Task: estimate the HSE06+D3 result for orthorhombic monochlorogermane [Cmc2₁, No. 36] (pressurized to 2 GPa).
Answer: theoretical smallest direct gap 6.123 eV

Q: What does GGA-PBEsol give for trigonal RbAg₂TlSe₂ [P3̄m1, No. 164]?
A: The polycrystalline shear modulus in the Voigt-Reuss-Hill approximation is 16.63 GPa, the Hill-averaged Young's modulus is 43.31 GPa, the C11 is 80.18 GPa, the C12 is 44.03 GPa, the C13 is 20.55 GPa and the C33 is 36.58 GPa.

Q: What does PET-OMat-S (machine-learned potential) give for Hf2Ni4ZnGa [P312]?
A: The polycrystalline transverse sound velocity is 2.404 km s⁻¹ and the Debye temperature from elastic constants is 330.1 K.

Q: What does HSE06 give for tetragonal KNa₂AgO₂ [I4/mmm, No. 139] (remark: doubtful: it includes the strain energy of another functional's geometry)?
A: The formation energy is -1.0 eV atom⁻¹.

Q: What does HSE06 give for orthorhombic CoPtGeSi [Pmc2₁, No. 26]?
A: The formation energy is -0.5 eV atom⁻¹.

Q: What does r2SCAN+rVV10 give for triclinic C₃H₅NSe₂ [P1̄, No. 2] (remark: doubtful: it includes the strain energy of another functional's geometry)?
A: The formation energy is 0.0 eV atom⁻¹.

Task: estimate the r²SCAN result for cubic ZrRuFeSn [F4̄3m, No. 216].
Answer: incompressibility 196 GPa

Q: What does TM give for rhombohedral YPo [R3̄m, No. 166]?
A: The average DOS within approximately ±0.4 eV of the Fermi level is 0.649 states/eV per atom.

Q: What does MGGAC give for tetragonal Al₂SSe₂ [I4₁md, No. 109] (uniaxially strained by -1.2% along [110])?
A: The theoretical energy band gap is 3.7 eV.

Q: What does GGA-PBEsol give for monoclinic Zr₂TiWSi₄ [Pm, No. 6]?
A: The average DOS within approximately ±0.2 eV of the Fermi level is 0.536 states/eV per atom.

Task: estimate the PET-OMAD-S (machine-learned potential) result for rhombohedral VGaS₂ [R3̄m, No. 166].
Answer: average volume per atom 17 A^3/atom

Q: What does OFR2 give for trigonal NiPd₃InSb [P3m1, No. 156]?
A: The average volume per atom is 16 A^3/atom.

Q: What does MS2 give for tetragonal MgRu₂CoC [P4/mmm, No. 123]?
A: The formation energy is 0.1 eV atom⁻¹.

Q: What does rMS-RPBEl give for cubic Sc₆LuGaO [F4̄3m, No. 216]?
A: The average volume per atom is 22 A^3/atom.

Q: What does GGA-PBEsol give for tetragonal Pb₃CdSe₄ [P4/mmm, No. 123] (under biaxial strain of -2% in the (100) plane)?
A: The E_strained − E_unstrained is 6.964 meV per atom and the average in-plane stress (tensile positive) is -2.110 GPa.

Q: What does evGW0@r2SCAN give for 8H-carborundum (applied [112̄0]–[11̄00] shear of +1.8%)?
A: The theoretical smallest direct gap is 3.844 eV and the median photon energy hν for optical transitions is 8.660 eV.
Experiment gives unstrained SiC (cubic, F-43m) a smallest direct gap of 6.0 eV (300 K).

Q: What does HSE06 give for monoclinic ordered BaGeAs₀.₅P₁.₅ [C2, No. 5] (uniaxially strained by -0.8% along [001])?
A: The theoretical smallest direct gap is 1.478 eV, the E_strained − E_unstrained is 0.440 meV per atom and the uniaxial normal stress (compression negative) is -0.633 GPa.

Q: What does rVV10 give for triclinic C₁₄H₁₀Sb₄ [P1̄, No. 2] (remark: doubtful: the k-mesh, or the interpolation on it, may be too coarse)?
A: The polycrystalline shear modulus in the Voigt-Reuss-Hill approximation is 9.65 GPa and the Hill-averaged Young's modulus is 24.81 GPa.

Q: What does GGA-PBEsol give for monoclinic Rb₄CuAgP₂ [Cm, No. 8]?
A: The hole effective mass m_h* harmonically averaged over directions is 1.623 m0 and the E − E(C2/m order, 100% unlike pairs) is 1.384 meV per atom.

Q: What does r²SCAN give for orthorhombic NbSiC₂ [Pmc2₁, No. 26]?
A: The D_calc is 5.094 g/cc, the mean NN distance is 1.923 Å, the cell parameter a is 3.286 Å, the b-axis length is 6.119 Å, the unit-cell parameter c is 4.701 Å and the average Nb-site bond length (4 nearest neighbors) is 2.144 Å.

Task: estimate the HSE06 result for tetragonal ordered Hg₀.₆Zn₀.₄S [I4̄m2, No. 119] (uniaxially strained by +0.5% along [001]).
Answer: theoretical energy band gap 1.3 eV

Task: estimate the MACE-MPA-0 (machine-learned potential) result for monoclinic Ag₄Cu₂Sn₂SOTe₆ [Cm, No. 8].
Answer: average volume per atom 28 A^3/atom

Q: What does r²SCAN give for NiZnC4N4 [P42/mcm] (at 9 GPa)?
A: The average volume per atom is 14 A^3/atom.

Q: What does GGA-PBEsol give for β-cristobalite silicon(IV) oxide [I4̄2d, No. 122]?
A: The average volume per atom is 15 A^3/atom.
Measurements on SiO2 (P3221) find a volume of 13.03 Å³/atom (diffraction).